Simulation summary

PBE gives cubic InP [F-43m] (-2% equibiaxial strain in (001)) a strain energy of 5.823 meV per atom and a ⟨σ_∥⟩ (tension positive) of -1.797 GPa.
GFN1-xTB (tight binding) gives wurtzite GaN [P63mc] (+1% biaxial strain in the (0001) plane) a cell volume per atom of 13.2 A^3/atom. Experiment gives unstrained GaN (P63mc) a volume of 11.52 Å³/atom (diffraction).
GFN1-xTB (tight binding) gives GaAl2P3 [P3m1] a cell volume per atom of 21.8 A^3/atom.
PBE gives a two-dimensional (2D) nanosheet of ordered BiInSe0.5Te2.5 a hole conductivity effective mass (directional harmonic mean) of 0.244 m_0.